First-principles data

LaNi₃Si₂ (P6₃/mmc, hexagonal) | r2SCAN | theoretical density: 6.67 g/cm³ | decomposition energy (negative if stable): 29 meV atom⁻¹ | E_coh: 5.22 eV atom⁻¹ | N(EF): 0.60 per eV per atom
AgZn₂BO₄ (I-42m, tetragonal) | HSE06 | theoretical electronic band gap: 2.1 eV
Th₃In₂C (P4₁32, cubic), (210) surface plane | r2SCAN | E_vac − EF: 3.1 eV
Zn₃In₂Te₆ (R3, rhombohedral) | DD-RSH-CAM with spin-orbit coupling | theoretical minimum direct energy gap less the fundamental gap with the dielectric-dependent range-separated hybrid DD-RSH-CAM: 0.00 eV
wolframite-type scandium tantalate | r2SCAN | ε_inf: 4.67 | frequency of the softest optical mode at the Brillouin-zone center: 115 cm-1 | wavenumber of the highest vibrational mode at the Brillouin zone center with TO–LO splitting: 832 cm-1 | mean wavenumber of the polar vibrational modes: 273 cm-1
SrNb₂O₄ (Pbcm, orthorhombic) | HSE06 | theoretical electronic band gap: 1.9 eV
HgCrTeO₆ (C2/c, monoclinic), (113) surface plane | r2SCAN (remark: may be polar) | E_surf: 0.6 J/m^2
SrCu₂Si₂ (I4/mmm, tetragonal), (112) surface plane | r2SCAN | E_vac − EF: 3.9 eV
mullite-type Bi₂Ga₂Al₂O₉ | r2SCAN+U | theoretical density: 6.64 g/cm³ | decomposition energy (negative if stable): 13 meV atom⁻¹
SrPb₂SnTe₄ (P4/mmm, tetragonal) | r2SCAN+rVV10 | shear modulus: 25 GPa | Young's modulus (Y): 62 GPa
BiClF₈ (P-1, triclinic) | HSE06+D3 | ΔHf: -1.4 eV atom⁻¹
AgCdInSe₃ (Cm, monoclinic) | r2SCAN+rVV10 | shear modulus: 12 GPa | Young's modulus (Y): 35 GPa
ordered In₀.₁₂₅Al₀.₈₇₅As (F-43m, cubic) | r2SCAN | mean atomic volume: 24 A^3/atom
Ta3Mo (Immm) | r2SCAN | spin polarization of the current (negative for minority spin): 0.00 % | minimum plasma frequency over all directions: 5.09 eV | largest plasma energy ħω_p along any direction: 7.66 eV | resistivity–mean free path product: 7.1 10⁻¹⁶ Ω m² | ρλ along the best axis: 5.0 10⁻¹⁶ Ω m² | ρλ along the worst axis: 10.9 10⁻¹⁶ Ω m²
BaPd₃Sb₂ (C2/m, monoclinic) | r2SCAN+rVV10, from the optical spectrum | plasma frequency of the conduction electrons: 3.10 eV
AgCu₂SbS₄ (Pmn2₁, orthorhombic) | r2SCAN | theoretical density: 4.83 g/cm³ | decomposition energy (negative if stable): 19 meV atom⁻¹ | E_coh: 3.39 eV atom⁻¹
Ta5Ga2C3 (R-3m) | r2SCAN | spin polarization of the current (negative for minority spin): 0.00 % | minimum plasma frequency over all directions: 1.57 eV | largest plasma energy ħω_p along any direction: 3.82 eV | resistivity–mean free path product: 26.9 10⁻¹⁶ Ω m² | ρλ along the best axis: 20.0 10⁻¹⁶ Ω m² | ρλ along the worst axis: 85.2 10⁻¹⁶ Ω m²
K₂ZnGeTe₄ (I-42m, tetragonal) | r2SCAN | mean atomic volume: 32 A^3/atom
Ho₃ScO₆ (R-3, rhombohedral) | HSE06, of the electrons alone, at long wavelengths | double refraction: 0.020 | optical index n: 1.911
Ta₄NbB₆ (Cmmm, orthorhombic), (111) surface plane | r2SCAN | E_surf: 3.1 J/m^2
ZrRuSi (P-62m, hexagonal) | r2SCAN | spin polarization of the current (negative for minority spin): 0.00 % | minimum plasma frequency over all directions: 2.12 eV | largest plasma energy ħω_p along any direction: 6.36 eV | resistivity–mean free path product: 15.3 10⁻¹⁶ Ω m² | ρλ along the best axis: 6.7 10⁻¹⁶ Ω m² | ρλ along the worst axis: 42.5 10⁻¹⁶ Ω m²
V₃Fe₃C (Fd-3m, cubic) | r2SCAN | maximum local moment m_max: 2.50 μB | magnetic polarization J: 0.67 T | modulus of the electron spin polarization P(EF): 6 % | energetic preference for ferromagnetism over the lowest-lying alternative ordering: 90 meV per magnetic atom
Ag₃GeS₄ (I-42m, tetragonal) | r2SCAN | K0: 63 GPa
Y₂Ni (C2/m, monoclinic) | r2SCAN | mean atomic volume: 25 A^3/atom
Zr₃Te₂ (I4/mmm, tetragonal) | vdW-DF-cx | mean atomic volume: 24 A^3/atom
La₇In₃N₂ (Cmmm, orthorhombic) | r2SCAN+rVV10 | net magnetization: 0.0 Bohr magnetons per atom
BaV2O6 (C222) | r2SCAN | theoretical density: 3.92 g/cm³ | decomposition energy (negative if stable): -14 meV atom⁻¹ | E_coh: 6.00 eV atom⁻¹
SrIrBe (P4/nmm, tetragonal) | vdW-DF3-opt2 | net magnetization: 0.0 Bohr magnetons per atom
wurtzite cadmium(II) oxide | r2SCAN | mean atomic volume: 16 A^3/atom [experimental value: CdO (Fm-3m): volume = 12.95 Å³/atom (diffraction)]
LiSn2Te3 (P-3m1) | r2SCAN+rVV10, for the best-conducting or the mean polarisation | lowest plasmon energy for the electric field along the most conductive direction or averaged over directions: 0.85 eV
rutile ZnF2 (P42/mnm) | r2SCAN0 | ε_inf: 2.24 | frequency of the softest optical mode at the Brillouin-zone center: 66 cm-1 | wavenumber of the highest vibrational mode at the Brillouin zone center with TO–LO splitting: 538 cm-1
ordered Sc₀.₁₂₅Al₀.₈₇₅N (Cm, monoclinic) | r2SCAN+rVV10 | K0: 201 GPa